Task: estimate the PBE+D3(BJ) result for a v$_{Se}^{0}$ center (site 1 of 2) in Pt$_2$SSe$_2$Te in No. 6 (calculated in a cell of 24 atoms).
Answer: electronic DOS in a window of about ±0.4 eV centered on the Fermi energy 0.360 states/eV per atom

Q: What does r²SCAN+D3(BJ) give for an ultrathin sheet of GaNbS$_2$Se$_2$ in No. 6 (thickness 1 layer) (remark: doubtful)?
A: The conduction band minimum below the vacuum level is 5.38 eV.

Q: What does DFT-LDA give for the (100) surface of LaPdGa3 in I-4m2 (6.3 Å film)?
A: The workfunction is 3.89 eV.

Task: estimate the r2SCAN meta-GGA result for the (001) facet of titanium iridium silicide (TiIrSi$_2$) in No. 11 (6.0-Å-thick slab).
Answer: electronic DOS in a window of about ±0.2 eV centered on the Fermi energy 0.769 states/eV per atom

Task: estimate the HSE06@PBE result for the (0001) facet of ilmenite-type magnesium metastannate in No. 148 (18.8-Å-thick slab).
Answer: ionization energy 7.45 eV

Q: What does WC give for the (010) facet of nickel trialuminide in No. 12 (5.6-Å-thick slab)?
A: The workfunction is 4.14 eV.

Task: estimate the PBE+D3(BJ) result for an ultrathin sheet of NbSTe in No. 160 (4-layer stack).
Answer: electronic DOS in a window of about ±0.2 eV centered on the Fermi energy 1.005 states/eV per atom

Q: What does PBE+D3(BJ) give for CdMgCl4 in C2/m?
A: The lattice parameter along the a axis is 11.93 Å, the cell parameter along the b axis is 3.730 Å, the unit-cell edge length c is 6.510 Å, the ρ is 3.248 g/cm3, the mean nearest-neighbour (NN) spacing is 2.542 Å and the lattice parameter β (conventional cell) is 100.5 deg.

Task: estimate the DFT (PBEsol) result for cubic hafnium oxide.
Answer: volume 10.5 Å³ per atom
Measurements on it find a volume of 11.15 Å³/atom (diffraction).

Task: estimate the MACE-MPA-0 (machine-learned potential) result for a H$_{i}^{0}$ center in ordered Ga$_{0.2}$Al$_{0.8}$As in No. 8 (30-atom supercell, referenced to the pure elements).
Answer: defect formation enthalpy ΔH$_f$ 1.12 eV

Task: estimate the DFT (PBEsol) result for an ultrathin sheet of ordered WSe$_{1.5}$Te$_{0.5}$.
Answer: harmonic mean of the directional hole effective masses 0.465 m_e

Q: What does DFT (PBEsol) give for a Cd$_{Ag}$ center in intermetallic NaAg$_2$ in No. 191 (1 of 18 replaced) (remark: doubtful)?
A: The energy of substitution is -0.23 eV.

Task: estimate the DFT (PBEsol) result for the (010) facet of scandium copper indium oxide (ScCu$_3$In$_2$O$_6$) in No. 12 (9.8-Å-thick slab).
Answer: specific surface energy 0.95 J m⁻²

Task: estimate the DFT (PBE) result for the (10$\bar{1}$0) facet of intermetallic LiAuSn in No. 194 (8.2-Å-thick slab).
Answer: workfunction 4.53 eV

Task: estimate the HSE06 hybrid DFT result for a neutral O interstitial in BaSr2Ti3O9 in P4/mmm (30-atom cell).
Answer: M$_{tot}$ per cell 2 μB

Task: estimate the DFT (PBEsol) result for the (11$\bar{2}$0) facet of titanium niobium aluminum carbide (TiNb$_4$AlC$_2$) in No. 187 (7.7-Å-thick slab).
Answer: workfunction 3.53 eV